We ran r²SCAN on Pd2DyP2 (I4/mmm) (remark: 4f moments left out) and found that its magnetization M is 0.0 Bohr magnetons per atom. In experiments on Pd2DyP2 (I4/mmm), the saturation moment per atom is 1.6 μB (single crystal, in a saturating field, 2 K, magnetization along c).
We ran r²SCAN on AuGd (Cmcm) and found that its magnetization M is 0.0 Bohr magnetons per atom.
We ran r2SCAN+rVV10 on Ba15WP48 (P1) and found that its magnetization M is 0.0 Bohr magnetons per atom.
When Cd8Si8Sb15As (C2) is calculated with HSEsol, the magnetization M is 0.0 Bohr magnetons per atom.
We ran r²SCAN on Sc2AuAgO4 (P-3m1) and found that its magnetization M is 0.0 Bohr magnetons per atom.
We ran vdW-DF-cx on InAsTe3 (P21/m) and found that its magnetization M is 0.0 Bohr magnetons per atom.
When double perovskite WZnCa2O6 is calculated with r2SCAN+U, the magnetization M is 0.0 Bohr magnetons per atom.
We ran HSE on antifluorite Rb2O (Fm-3m) and found that its magnetization M is 0.0 Bohr magnetons per atom.
When GaSr2GeP (P21/m) is calculated with HSE, the magnetization M is 0.0 Bohr magnetons per atom.
We ran HSE on Ba3MoN4 (Pbca) and found that its magnetization M is 0.0 Bohr magnetons per atom.
We ran GGA-PBEsol on Pt11MnGe24 (P2/m) and found that its magnetization M is 0.0 Bohr magnetons per atom.
We ran r²SCAN on RhBiSe (P213) and found that its magnetization M is 0.0 Bohr magnetons per atom.
When ThSmCN (R3m) is calculated with r²SCAN (remark: 4f moments left out), the magnetization M is 0.0 Bohr magnetons per atom.
We ran r2SCAN+rVV10 on Sn2HfF8 (C2/m) and found that its magnetization M is 0.0 Bohr magnetons per atom.
When BiIn3Se (P21/m) is calculated with r2SCAN+rVV10, the magnetization M is 0.0 Bohr magnetons per atom.
We ran HSE06+D3 on defect chalcopyrite zinc thiogallate and found that its magnetization M is 0.0 Bohr magnetons per atom.
We ran GGA-PBEsol on C40 niobium disilicide (P6222) and found that its magnetization M is 0.0 Bohr magnetons per atom.
We ran r²SCAN on Dy6Mn23 (Fm-3m) (remark: 4f moments left out) and found that its magnetization M is 1.2 Bohr magnetons per atom. Measurements on Dy6Mn23 (Fm-3m) find a saturation moment per atom of 1.78 μB.
When kesterite CZTS is calculated with HSE06+D3, the magnetization M is 0.0 Bohr magnetons per atom.
When epsilon-Ag3Sn (Pmmn) is calculated with r²SCAN, the magnetization M is 0.0 Bohr magnetons per atom.
We ran r2SCAN+rVV10 on Fe(CH6N4S)2(SCN)2 (P-1) and found that its magnetization M is 0.0 Bohr magnetons per atom.
We ran HSE06+D3 on Al3GaN4 (Pm) and found that its magnetization M is 0.0 Bohr magnetons per atom.
When Cu2LiAs2 (C2/m) is calculated with r²SCAN, the magnetization M is 0.0 Bohr magnetons per atom.
When NiScSi (Pnma) is calculated with r2SCAN+rVV10, the magnetization M is 0.0 Bohr magnetons per atom.
When NiTlNaF6 (P-31c) is calculated with HSE (remark: the magnetic order is undecided), the magnetization M is 0.2 Bohr magnetons per atom.
We ran r²SCAN on Al5Ru6Mo (Cmmm) and found that its magnetization M is 0.0 Bohr magnetons per atom.
We ran r²SCAN on Pt5ZrSi (P4/mmm) and found that its magnetization M is 0.0 Bohr magnetons per atom.
We ran r2SCAN+rVV10 on B2 YIn (Pm-3m) and found that its magnetization M is 0.0 Bohr magnetons per atom.
When Li2CdGeS4 (Pmn21) is calculated with r2SCAN+rVV10, the magnetization M is 0.0 Bohr magnetons per atom.
We ran r2SCAN+rVV10 on LiCdInSe3 (P21) and found that its magnetization M is 0.0 Bohr magnetons per atom.
We ran r²SCAN on CdZr4N3 (P63/mmc) and found that its magnetization M is 0.0 Bohr magnetons per atom.
We ran r2SCAN+rVV10 on K2Sn2Se5 (C2/c) and found that its magnetization M is 0.0 Bohr magnetons per atom.